First-principles data

Sc2NiAl3 (space group P-3m1) / PBEsol / average volume per atom: 16.3 A^3/atom
Al6AsP3Sb2 (space group #5) / PET-OMAD-S (machine-learned potential) / average volume per atom: 23.5 A^3/atom
Al5As6Ga (space group #25) / PBE / average volume per atom: 23.6 A^3/atom
ordered SnSe0.25S0.75 (space group #221) / PBEsol / average volume per atom: 24.3 A^3/atom
AgK2Sb (space group #63) / PBE / average volume per atom: 35.3 A^3/atom [measured: AgK2Sb (C2221): volume = 33.97 Å³/atom (diffraction)]
InPb3Pd12 (space group #229) / LDA / average volume per atom: 15.9 A^3/atom
CdI2 (space group R3m) / PBE+D3(BJ) / average volume per atom: 35.5 A^3/atom [measured: volume = 35.47 Å³/atom (diffraction)]
Mg3ZnO4 (space group R-3m) / PBE / average volume per atom: 9.8 A^3/atom
Al2NiRu (space group #123) / PBEsol / average volume per atom: 12.6 A^3/atom
BiLi2NbO6 (space group #148) / MACE-MPA-0 (machine-learned potential) / average volume per atom: 11.9 A^3/atom
C4Ti3W (space group #166) / PET-MAD-S 1.6 (machine-learned potential) / average volume per atom: 10.2 A^3/atom
CoPtSi2 (space group Pmc21) / r2SCAN / average volume per atom: 13.2 A^3/atom
O2Si (space group #141) / BKS (force field) / average volume per atom: 8.2 A^3/atom [measured: O2Si (P3221): volume = 12.58 Å³/atom (298 K, diffraction)]
ordered K0.75Na0.25 (space group #225) / PET-OMAD-S (machine-learned potential) / average volume per atom: 60.6 A^3/atom
ordered Zn0.5Cd0.5As2 (space group #22) / PBEsol / average volume per atom: 22.6 A^3/atom
Al3BN4 (space group #215) / PET-OMat-S (machine-learned potential) / average volume per atom: 9.4 A^3/atom
AlCV2 MAX phase / r2SCAN / average volume per atom: 11.8 A^3/atom
WVC (space group P3m1) / vdW-DF-cx / average volume per atom: 11.5 A^3/atom
Nb3S4Se2 (space group #1) / rev-vdW-DF2 / average volume per atom: 20.5 A^3/atom
BaMn2P2 (space group #139) / PET-OMat-S (machine-learned potential) / average volume per atom: 18.6 A^3/atom [measured: volume = 21.29 Å³/atom (diffraction)]
Ge2O5Zn (space group #63) / r2SCAN / average volume per atom: 10.7 A^3/atom
ordered Ba0.75Sr0.25F2 (space group #221) / PET-MAD-S 1.6+D3(BJ) (machine-learned potential) / average volume per atom: 18.7 A^3/atom
As3BiCu4S4 (space group #6) / PET-MAD-S 1.6 (machine-learned potential) / average volume per atom: 20.4 A^3/atom
TaW (space group #221) / LDA / average volume per atom: 16.1 A^3/atom